DFT results

GGA-PBEsol predicts that FrNa4Br5 in Immm (remark: without LO-TO splitting) has a highest Γ-point phonon frequency of 182 1/cm.
HSE predicts that WMoIrAl in F-43m (remark: without LO-TO splitting) has a highest Γ-point phonon frequency of 319 1/cm.
r²SCAN predicts that Mg2Sn2P3As in C2 (remark: without LO-TO splitting) has a highest Γ-point phonon frequency of 357 1/cm.
PET-OMAD-S (machine-learned potential) gives BaSr2S3 in Immm (remark: without LO-TO splitting) a highest Γ-point phonon frequency of 295 1/cm.
r²SCAN+D3(BJ) gives AtCl3 in Cmc21 (remark: without LO-TO splitting) a highest Γ-point phonon frequency of 322 1/cm.
CHGNet 0.3.0 (machine-learned potential) predicts that Ni2Al in I4/mcm (pressurized to 8 GPa) (remark: without LO-TO splitting) has a highest Γ-point phonon frequency of 606 1/cm.
GGA-PBEsol gives Be2SSe in I-42d (uniaxial strain ε = -0.8% along [100]) (remark: without LO-TO splitting) a highest Γ-point phonon frequency of 639 1/cm.
r²SCAN gives CdSn2As2 in R-3m (applied [11-20]–[1-100] shear of +3%) (remark: without LO-TO splitting) a highest Γ-point phonon frequency of 184 1/cm.
r²SCAN predicts that La4C3 in I-43d (remark: without LO-TO splitting) has a highest Γ-point phonon frequency of 454 1/cm.
r²SCAN gives LaLuAg2Cu2Zn6 in Imm2 ((010)-plane biaxial strain: +0.8%) (remark: without LO-TO splitting) a highest Γ-point phonon frequency of 231 1/cm.
r²SCAN gives Hf2ZrRh in P4/mmm (remark: without LO-TO splitting) a highest Γ-point phonon frequency of 185 1/cm.
r²SCAN gives K4ZnSb2 in R-3m (+2% (10-10) biaxial strain, out-of-plane dimension fixed) (remark: without LO-TO splitting) a highest Γ-point phonon frequency of 276 1/cm.
GGA-PBEsol gives Zr4C5 in I4/m (keeping the Ti4C5 lattice) (remark: without LO-TO splitting) a highest Γ-point phonon frequency of 749 1/cm.
PET-OMat-S+D3(BJ) (machine-learned potential) predicts that Cu2Ga2Se3S in C2 (pressurized to 4 GPa) (remark: without LO-TO splitting) has a highest Γ-point phonon frequency of 354 1/cm.
GGA-PBEsol gives K2TiRuF6 in Fm-3m (remark: doubtful; without LO-TO splitting) a highest Γ-point phonon frequency of 498 1/cm.
rev-vdW-DF2 gives zinc telluride (ZnTe) in R-3m (remark: without LO-TO splitting) a highest Γ-point phonon frequency of 173 1/cm. In experiments on ZnTe (zinc blende, F-43m), the highest zone-centre phonon is 177 cm⁻¹ (single crystal, 300 K, off-resonance Raman).
MACE-MPA-0 (machine-learned potential) predicts that CaCo2Si2 in I4/mmm (uniaxial strain ε = +2% along [110]) (remark: without LO-TO splitting) has a highest Γ-point phonon frequency of 331 1/cm.
PET-OMat-S (machine-learned potential) predicts that ScAlPAs in Cm (remark: without LO-TO splitting) has a highest Γ-point phonon frequency of 380 1/cm.
HSE gives NbWHfC3 in P3m1 (remark: without LO-TO splitting) a highest Γ-point phonon frequency of 764 1/cm.
GGA-PBEsol gives Y6C2NO3 in C2/m (remark: without LO-TO splitting) a highest Γ-point phonon frequency of 555 1/cm.
DFT-LDA gives rock-salt InSe in Fm-3m (remark: without LO-TO splitting) a highest Γ-point phonon frequency of 106 1/cm. When InSe (γ (3R), R3m) is measured, the highest zone-centre phonon is 225 cm⁻¹ (single crystal, A1 nonpolar mode, Raman scattering).
GGA-PBEsol predicts that Na4IrO4 in C2/m (remark: without LO-TO splitting) has a highest Γ-point phonon frequency of 740 1/cm.
GGA-PBEsol gives TaV2W3 in Amm2 (remark: without LO-TO splitting) a highest Γ-point phonon frequency of 273 1/cm.
GGA-PBEsol predicts that BePbS2 in C2/m (remark: without LO-TO splitting) has a highest Γ-point phonon frequency of 599 1/cm.